Simulation summary

At the M06-SX level, Sn_Bi (site 1 of 4) in bismuth oxide (Bi3O5) (P-1, No. 2) (1/12 substitution) shows a calculated gap between the highest occupied and lowest unoccupied levels of 1.254 eV, a net spin magnetisation per cell of 1 μ_B and a largest atomic spin magnetic moment of 0.190 μ_B. According to r2SCAN, niobium titanium carbide (NbTi5C6) (C2/m, No. 12) has a calculated energy gap of 0.00 eV. According to CAM-B3LYP, a neutral S-on-Se antisite in Ba3SSe2 (P-3m1) (24-atom cell) has a calculated maximum bandgap in the neighbourhood of the Fermi energy of 5.817 eV and a calculated gap between the highest occupied and lowest unoccupied levels of 5.817 eV. At the r2SCAN+SOC level, magnesium mercury telluride (MgHg2Te3) (Cmc2_1, No. 36) shows a calculated E_g (direct) of 0.485 eV. According to PBEsol0, lithium silver lutetium telluride (Li3AgLu4Te8) (P-3m1, No. 164) (remark: doubtful: it includes the strain energy of another functional's geometry) has a ΔE_mix vs. P-3m1 LiLuTe2 and P-3m1 AgLuTe2 of 0.835 meV per atom. According to MS0, Au_Ca in K2NiF4-type C2S (1/10 substitution) has a calculated maximum bandgap in the neighbourhood of the Fermi energy of 2.420 eV and a calculated gap between the highest occupied and lowest unoccupied levels of 0.152 eV. According to r2SCAN, a neutral Au vacancy (site 2 of 3) in Zr4Au3In (P4/mmm) (32-atom cell) has a mean outward relaxation of the nearest neighbours around the defect of 0.013 Å and a greatest distance moved by any host atom of 0.145 Å. At the HISS level, ReCr2O6 (P42/mnm) shows a largest atomic spin magnetic moment of 2.620 μ_B. Experimentally, ReCr2O6 (P42/mnm) has an ordered moment of 1.63 μB (for Cr, 2 K, neutron powder diffraction). According to rev-vdW-DF2, Va_Mo× in Ti5Mo intermetallic (P-1, No. 2) (36-atom host supercell, Mo-rich regime) (remark: doubtful: it includes the strain energy of another functional's geometry) has a defect formation energy of 2.44 eV. At the PBEsol level, the (100) face of strontium rhodium cobalt silicide (SrRhCoSi2) (I-4m2, No. 119) (6.0 Å thin film) shows a calculated energy gap of 0.00 eV. According to LDA, the (100) face of calcium gold copper germanide (CaAuCuGe2) (I-4m2, No. 119) (6.3 Å thin film) has a work function Φ of 4.10 eV. At the HSE06 level, Cu_Rh (site 1 of 2) in NbRh intermetallic (Pmma, No. 51) (1/12 substitution) shows a D(E) averaged from about 0.4 eV below to about 0.4 eV above E_F of 0.698 states/eV per atom. According to r2SCAN+rVV10, Ca3Zn4 intermetallic (Immm, No. 71) has a D(E) averaged from about 0.2 eV below to about 0.2 eV above E_F of 0.700 states/eV per atom. According to PBEsol, the (100) surface of YbCr2Si2 (I4/mmm) (3.7 Å film) has a largest atomic spin magnetic moment of 0.000 μ_B. According to r2SCAN+D3(BJ), the (11-20) face of HgCd2Se2Te (P3m1, No. 156) (6.6 Å thin film) has a surface energy γ of 0.39 J m-2. At the PBEsol+DMFT level, Hf2Mn3Fe intermetallic (R-3m, No. 166) shows a largest persistent d-electron local moment in the paramagnet of 1.171 μ_B and a highest instantaneous on-site magnetic moment of the d electrons of 2.345 μ_B. According to r2SCAN, TaTiRu6 (Pmm2) has a calculated energy gap of 0.00 eV. According to PBEsol, the (100) surface of CrAsTe (Pca21) (9.4 Å film) has a net spin moment of 1.00 μB/atom. At the HSE12 level, Ge substituting for Se in rock-salt MgSe (Fm-3m) (1 in 27) (remark: doubtful) shows a calculated maximum bandgap in the neighbourhood of the Fermi energy of 0.679 eV and a calculated gap between the highest occupied and lowest unoccupied levels of 0.679 eV. Experimentally, undoped MgSe (zinc blende, F-43m) has a band gap of 4.05 eV (300 K). At the PBEsol level, Mn2PtNi5 intermetallic (Pbam, No. 55) shows a D(E) averaged from about 0.4 eV below to about 0.4 eV above E_F of 1.091 states/eV per atom, a spin polarisation of the electronic states near the Fermi level of 17.85 % and a largest atomic spin magnetic moment of 3.146 μ_B. According to r2SCAN, Pb_In in ordered HfIrCoIn0.5Ga0.5 (P-4m2, No. 115) (1/4 substitution) has an a of 4.450 Å, a lattice parameter c of 6.331 Å, a ⟨d_NN⟩ (dopant site, 8-fold coordination) of 2.791 Å and a ΔV_atom/V_atom of 0.713 %. According to r2SCAN+SOC, the (001) face of TaRh2 intermetallic (I4_1/amd, No. 141) (12.0 Å thin film) has a surface energy γ of 2.81 J m-2. According to PBEsol, strontium yttrium oxide (SrY2O4) (Cmcm, No. 63) has a mean high-frequency relative permittivity of 4.195 and a direction-averaged n(0) of 2.048. According to MEAM (force field), bcc iron (Im-3m, No. 229) has a V/N of 11.7 A^3/atom. In the lab, it shows a volume of 11.77 Å³/atom (300 K, diffraction).